Computed values

Cd5Te4Cl2 (P42/nmc)
functional: r2SCAN+rVV10
net magnetization: 0.00 μB/atom

rhombohedral silver bismuth selenide
functional: DFT-HSE06
calculated smallest direct band-gap energy Eg,dir: 1.39 eV

NbSeBr (R3m, no. 160)
functional: r2SCAN+D4
conduction-band effective mass: 0.78 mₑ

LiScIn₂F₆ (Fm3̄m, no. 225)
functional: HSE06+D3
average volume per atom: 14.3 Å^3/atom

rhodium diantimonide (RhSb₂) (Pa3̄, no. 205)
functional: DFT-r2SCAN
average volume per atom: 22.2 Å^3/atom
experimental value: RhSb2 (P21/c): volume = 21.58 Å³/atom (diffraction)

Co₃Ge₇ (Im3̄m, no. 229)
functional: DFT-r2SCAN
enthalpy of formation: 0.04 eV/atom

ScRh₃B₂ (P6̄2m, no. 189)
functional: DFT-PBEsol
enthalpy of formation: -0.69 eV/atom

NiCuBe₂ (Fm3̄m, no. 225)
functional: r2SCAN, for the best-conducting or the mean polarisation
lowest plasmon energy for the electric field along the most conductive direction or averaged over directions: 17.70 eV